Simulation summary

EuB2O3F2 (space group Pnc2) by r²SCAN+rVV10 (remark: the magnetic order is undecided) => largest atomic magnetic moment 6.82 μB, saturation magnetization 1.07 T, energy of the lowest non-ferromagnetic order relative to the ferromagnetic state 0.0 meV per magnetic atom
CsPb₃ (space group No. 225) by r2SCAN => atomic volume 49.1 Å3/atom
LaAc3Fe4O12 (space group Im-3m) by r²SCAN linear response, mean field => molecular-field Néel point from a linear-response calculation 1055 K
V(OH)₂ (space group No. 164) by HSE06 => calculated Eg 2.75 eV
layered LiRhO₂ by PBE => calculated Eg 1.34 eV
NiFe3O6 (space group Pc) by r²SCAN+U => atomic volume 9.9 Å3/atom
Hg₃TeI₂ (space group No. 1) by rev-vdW-DF2 => atomic volume 35.9 Å3/atom
CaNbO3 (space group Pnma) by r2SCAN => volumetric mass density 4.92 g/cm3, signed distance to the hull of all other phases (positive above) 62 meV/atom, atomization energy per atom 6.47 eV per atom, DOS at the Fermi level 0.33 per eV per atom
Cs₅S₂Cl (space group No. 33) by r²SCAN+rVV10 => signed distance to the hull of all other phases (positive above) 34 meV/atom
Ni3Be5Si (space group P3m1) by PBE => enthalpy of formation -0.33 eV per atom
CsYCdSe3 (space group Cmcm) by a Pourbaix diagram (r²SCAN, with tabulated energies of ions and oxides) => maximum fraction of atoms other than O and H dissolved or released as gas at pH 7 between −0.7 and 0.7 V 100 %, volume of oxygen-bearing solid products relative to the original volume at the maximum Pourbaix decomposition energy (pH 7, −0.7 to 0.7 V) 0.0, worst-case Pourbaix instability (pH = 7, E = −0.7 to 0.7 V) 0.95 eV per atom
Sr2LuTa3O11 (space group P21/m) by HSE06 => atomic volume 12.7 Å3/atom